PBE gives Mo1 Ru1 Ti2 (P2/m) a crystal density of 7.933 g/cm3, a mean NN distance of 2.611 Å, a cell parameter a of 2.837 Å, a lattice parameter b of 4.191 Å, a c of 5.205 Å and a conventional unit cell angle β of 98.05 deg. As measured, unstrained AuSn4 (Aea2) has a volume of 24.84 Å³/atom (diffraction). PET-OMAD-S (machine-learned potential) gives AuSn4 (Ccce) (+1.2% uniaxial strain along [001]) a volume of 24.9 A^3/atom. PBE+D3(BJ) predicts that zirconium disulphide (ZrS₂) (P3̄m1) ((0001) biaxial strain, ε∥ = -2.25%, ε⊥ = 0) has a mean NN distance of 2.539 Å, a shortest S nearest-neighbour distance of 2.539 Å and a first-shell S bond distance (max.) of 2.539 Å. PBE+SOC predicts that Br1 Cd1 Cs1 I2 (C2) has a volume of 40.6 A^3/atom. PBEsol predicts that a sheet of Zr2S3Se (+0.8% biaxial strain in its plane) has an E_strained − E_unstrained of 1.504 meV per atom and an average in-plane stress (tensile positive) of 0.877 N/m. PBE gives Al1 Cu2 Ga1 O4 (C2/m) (-1% (001) biaxial strain) (remark: doubtful) a mean in-plane stress (negative in compression) of -3.709 GPa. In experiments on unstrained AlPO4 (I-4), the volume is 12.94 Å³/atom (diffraction). PET-MAD-S 1.6 (machine-learned potential) predicts that AlPO4 (I-4) (-1% biaxial strain in the (001) plane) has a volume of 15.2 A^3/atom. As measured, AlN (P63mc) has a volume of 10.43 Å³/atom (diffraction). r²SCAN predicts that AlN (P-6m2) has a volume of 8.8 A^3/atom. PBE gives La2AlGaO6 (R-3) a volume of 11.7 A^3/atom. LDA predicts that Ge3S2Se4 (P3m1) has a volume of 20.6 A^3/atom. PBE+U predicts that CoNiO3 (R-3) has a ΔHf of -1.17 eV atom⁻¹. MACE-MPA-0 (machine-learned potential) predicts that Al8P2Bi3Sb3 (P3m1) has a Voigt–Reuss–Hill shear modulus of 20.54 GPa, a Hill-averaged Young's modulus of 54.88 GPa, a c11 of 79.76 GPa, a c12 of 42.59 GPa, a c13 of 40.56 GPa and a c33 of 95.45 GPa.